Simulation summary

Crystal  Symmetry  Case  Functional  Calculated band gap [eV]  experimental value
cubic Mg₄AgAu₃  Im3̄m, cubic  -  WC  0.00  -
AlGaAs2  Cm  (010) surface, 7.9 Å film  r²SCAN  1.89  -
indium monosulfide  -  freestanding sheet  PBE+D3(BJ)  2.05  -
CaAl₂Si₂  -  (112̄0) slab, t ≈ 8 Å, outermost Ca atoms replaced with Y  HSE06  0.00  -
HfZr2TiO8  Amm2  -  HSE06  4.37  -
(101̄0) indium(III) nitride surface  -  d_slab = 12.3 Å  HSE06  0.91  bulk InN (P63mc): band gap = 0.7 eV (photoluminescence)
Al6P2Sb3As  Cm  -  HSE06@PBE  1.22  -
magnesium metatitanate  -  freestanding sheet  PBEsol  3.54  -